Computed values

With r²SCAN+D3, we obtain for Eu2O2(SO4) in C2/c, no. 15 a longitudinal sound speed of 5.40 km s⁻¹, a transverse sound velocity of 2.77 km s⁻¹ and a characteristic Debye temperature Θ of 398 K. In the lab, Eu2O2(SO4) (C2/c) shows a Debye temperature of 360 K (powder, calorimetric, common value for Y, La and Eu compounds, +/-50 K, heat-pulse calorimetry).

With PBE0, we obtain for Na2Be4(B2O5)(BO3)2 in P1, no. 1 a volume of 9.6 Å³ per atom.

Calculations on LaNi in Cmcm, no. 63 with r²SCAN+D4 yield a volume of 22.5 Å³ per atom.

Calculations on Li2EuGeS4 in I-42m, no. 121 with rVV10 yield a net magnetic moment μ of 0.87 μ_B/atom.

Calculations on tetragonal WSi2 in I4/mmm, no. 139 with revTPSS yield a formation energy per atom of -0.50 eV per atom. Experimentally, WSi2 (I4/mmm) has a formation enthalpy of -94.1 kJ/mol (298 K).

Calculations on Ba4Ru3O10 in Cmce, no. 64 with HSEsol yield a bulk elastic modulus of 118 GPa. In experiments on it, the bulk modulus is 113.3 GPa (X-ray diffraction to 5.4 GPa).

Calculations on BaLa2In2S7 in Pbam, no. 55 with r²SCANh yield a calculated bandgap of 2.35 eV.

Calculations on GdAl2 in Fd-3m with r²SCAN yield a volume of 20.5 Å³ per atom.

Calculations on WB4 in P63/mmc with SCAN yield a length of lattice vector a of 2.939 angstrom and a unit-cell parameter c of 10.926 angstrom.

With vdW-DF2, we obtain for Ca3Ga3TaSi2O14 in P321, no. 150 a calculated Eg (direct) of 3.79 eV.

With rVV10, we obtain for LuFe2O4 in R-3m, no. 166 a site-resolved spin magnetic moment of Fe of 3.33 μ_B.

Calculations on CdP4 in P21/c, no. 14 with LDA yield a length of lattice vector a of 5.172 angstrom, a length of lattice vector b of 5.075 angstrom, a unit-cell parameter c of 7.541 angstrom and a β of 99.34 degrees. Experimentally, it has a = 5.27, b = 5.19, c = 7.66 Å (X-ray diffraction, on the paper's own axes).

Calculations on sillenite-type Bi12SiO20 (based on the r2SCAN crystal structure) with mTASK yield a calculated bandgap of 3.99 eV. Measurements on it find a band gap of 3.25 eV (300 K, photocurrent excitation).

With HSE06+D3, we obtain for Cr2(SO4)3 in R-3 (remark: D3 may have made this false) a site-resolved spin magnetic moment of Cr of 2.44 μ_B.

With PBE+U, we obtain for rock-salt VO in Fm-3m, no. 225 (remark: in its own antiferromagnetic order) a net magnetic moment μ of 0.00 μ_B/atom.

Calculations on rock-salt AgCl with SCAN yield a longitudinal sound speed of 3.39 km s⁻¹, a transverse sound velocity of 1.23 km s⁻¹ and a characteristic Debye temperature Θ of 148 K. Experiment gives it a longitudinal speed of sound of 3.114 km/s (rock salt, 295 K, Hill average of single-crystal elastic constants, ultrasonic pulse), a transverse speed of sound of 1.194 km/s (rock salt, 293 K, Hill average of single-crystal constants, ultrasonic pulse) and a Debye temperature of 180 K (calorimetric, Debye fit near T = 0.3 theta).

With vdW-DF2, we obtain for rock-salt YS in Fm-3m, no. 225 an elastic tensor component C33 of 194 GPa, an elastic tensor component C44 of 19.6 GPa and an elastic tensor component C66 of 19.6 GPa. Experiment gives it a C44 of 30 GPa.

With OFR2, we obtain for fluorite-type AuGa2 an elastic tensor component C33 of 115 GPa, an elastic tensor component C44 of 23.5 GPa and an elastic tensor component C66 of 23.5 GPa.

Calculations on hedenbergite (CaFeSi2O6) with r²SCANh yield a G_iso of 54.6 GPa, an E (polycrystalline average) of 142 GPa, an effective isotropic Poisson ratio of 0.303, an elastic tensor component C11 of 219 GPa, an elastic tensor component C12 of 91.1 GPa and an elastic tensor component C13 of 69.1 GPa. Measurements on CaFeSi2O6 (C2/c) find a shear modulus of 61 GPa (hedenbergite, single crystal, 298 K, isotropic average).

Calculations on oldhamite (CaS) with HSE06+D3 yield a length of lattice vector a of 5.608 angstrom. In the lab, it shows a = 5.69 Å (cubic).

Calculations on TlGaTe2 in I4/mcm, no. 140 with MS2 yield a length of lattice vector a of 8.406 angstrom and a unit-cell parameter c of 6.808 angstrom. Measurements on it find a = 8.43, c = 6.858 Å (TlSe type, 298 K, X-ray powder diffraction).

Calculations on CoSb3 in Im-3, no. 204 with GGA-PBEsol yield a formation energy per atom of -0.22 eV per atom. Experiment gives it a formation enthalpy of -66 kJ/mol (298 K, thermochemical tables).

Calculations on cubic CsPbCl3 in Pm-3m with r²SCAN yield a calculated bandgap of 2.49 eV.

Calculations on C15 LaRu2 with LDA yield a formation energy per atom of -0.06 eV per atom.

With MS2, we obtain for Heusler Mn2VAl a formation energy per atom of -0.38 eV per atom.

With PET-MAD (a learned potential that was trained on r²SCAN), at its own relaxed structure and not DFT's, we obtain for WOF4 in P-1, no. 2 a volume of 14.7 Å³ per atom. In the lab, WOF4 (C2/m) shows a volume of 14.86 Å³/atom (diffraction).

With vdW-DF-cx, we obtain for defect chalcopyrite ZnGa2Se4 a formation energy per atom of -0.61 eV per atom.

Calculations on geikielite (MgTiO3) with BLYP yield a formation energy per atom of -3.12 eV per atom. In the lab, it shows a formation enthalpy of -1573 kJ/mol (geikielite, rhombohedral, 298 K).

With AM05, we obtain for β-PbO2 in P42/mnm a volume of 14.3 Å³ per atom. Measurements on it find a volume of 13.88 Å³/atom (diffraction).

With r²SCAN+D3, we obtain for ZrS3 in P21/m, no. 11 a length of lattice vector a of 5.138 angstrom, a length of lattice vector b of 3.633 angstrom, a unit-cell parameter c of 8.993 angstrom and a β of 97.27 degrees. As measured, ZrS3 (P21/m) has a = 5.134, b = 3.636, c = 9.003 Å (powder XRD, on the paper's own axes).

Calculations on A15-type V3Ge with rVV10 yield a length of lattice vector a of 4.781 angstrom. Measurements on it find a = 4.769 Å (beta-W type (A15), X-ray diffraction).

With RPBE, we obtain for griceite (LiF) a longitudinal sound speed of 6.77 km s⁻¹, a transverse sound velocity of 4.01 km s⁻¹ and a characteristic Debye temperature Θ of 625 K. In experiments on it, the longitudinal speed of sound is 7.32 km/s, the transverse speed of sound is 4.285 km/s (rock salt, 297 K, adiabatic, Hill average from single-crystal constants, resonance) and the Debye temperature is 722 K (single crystal).